## AgPdRhTi (Pmmm)
HSE12 results
volume: 14.9 Å³ per atom

## ilmenite-type MgGeO3, -2% uniaxial strain along [0001]
r2SCAN+D3(BJ) results
volume: 9.5 Å³ per atom
observed: unstrained MgGeO3 (R-3): volume 9.67 Å³/atom (diffraction)

## BaZnIn3 (I4mm)
DFT (r2SCAN) results
volume: 27.4 Å³ per atom

## ScZnAgSe3 (Cm)
DFT (PBEsol) results
volume: 25.2 Å³ per atom

## Ga2InP3 (I-4m2), at 2 GPa
DFT (r2SCAN) results
volume: 21.5 Å³ per atom

## MoPt2-type Pt2V (Immm)
MEAM (force field) results
volume: 14.4 Å³ per atom
observed: volume 14.39 Å³/atom (diffraction)

## zinc-blende PbSe
GAM results
volume: 43.1 Å³ per atom
observed: PbSe (Fm-3m): volume 28.67 Å³/atom (298 K, diffraction)

## KFrI2 (R-3m), +1.5% biaxial strain in the (0001) plane
DFT (r2SCAN) results
volume: 53.6 Å³ per atom

## Te2Se (R3m)
rev-vdW-DF2 results
volume: 30.9 Å³ per atom

## Zn2C (P-3m1)
hybrid DFT (HSE06) results
volume: 13.7 Å³ per atom

## La2NiGa (R3m)
SCAN+rVV10 results
volume: 23.6 Å³ per atom

## YLaMg4 (F-43m), -4.5% biaxial strain in the (110) plane
DFT (r2SCAN) results
volume: 25.6 Å³ per atom

## anticotunnite Li2O, +1.2% biaxial strain in the (001) plane
r2SCAN+D3(BJ)-ATM results
volume: 7.5 Å³ per atom
observed: unstrained Li2O (Fm-3m): volume 8.19 Å³/atom (diffraction)

## YCaNO (P4/mmm)
BLYP results
volume: 15.0 Å³ per atom

## K2Te (Fm-3m), +1.5% uniaxial strain along [001]
hybrid DFT (HSE06) results
volume: 46.2 Å³ per atom
observed: unstrained K2Te (Fm-3m): volume 45.15 Å³/atom (diffraction)

## Cs4H2ClBr (P2/m), at 6 GPa
LAK results
volume: 29.6 Å³ per atom

## FeMn3Co4 (Im-3m)
DFT (PBEsol) results
volume: 11.1 Å³ per atom

## AlB2N3 (Cm), at 2.5 GPa
rev-vdW-DF2 results
volume: 8.6 Å³ per atom

## alpha-MgH2 (P4_2/mnm), at 4.5 GPa
DFT (PBEsol) results
volume: 9.3 Å³ per atom
observed: MgH2 (P42/mnm) at ambient pressure: volume 10.27 Å³/atom (diffraction)

## Mg4N2BrI (R-3m)
DFT (PBEsol) results
volume: 16.2 Å³ per atom

## AuSrO2 (P4/mmm)
optPBE-vdW results
volume: 15.7 Å³ per atom

## WRu (P4/nmm)
MS1 results
volume: 14.7 Å³ per atom

## Sr2TeBr2 (R-3m), +1.5% uniaxial strain along [0001]
DFT (LDA) results
volume: 34.8 Å³ per atom

## TiHfBS (P6_3mc)
HSEsol+SOC results
volume: 14.1 Å³ per atom